Computed values

When Sr<sub>2</sub>Ca<sub>2</sub>Mg<sub>2</sub>P<sub>2</sub>BiSb (Cm) is calculated with PBEsol, the unit-cell parameter a is 16.63 angstrom, the cell parameter along the b axis is 4.425 angstrom, the c is 7.654 angstrom, the theoretical density is 4.107 g/cm³, the average nearest-neighbor distance is 2.790 angstrom and the conventional-cell β is 90.31 deg. We ran MS2 on HfWNbC3 (P3m1) and found that its theoretical energy band gap is 0.00 eV. When Sn<sub>3</sub>O<sub>4</sub> (P2<sub>1</sub>/c) is calculated with N12, the theoretical energy band gap is 2.15 eV. Experimentally, Sn3O4 (P21/c) has a band gap of 2.61 eV (nanostructure, diffuse reflectance). We ran MACE-MPA-0 (machine-learned potential) on W<sub>2</sub>Mo<sub>2</sub>CrN<sub>5</sub> (P3m1) (at 15 GPa) and found that its volume is 9.4 A^3/atom.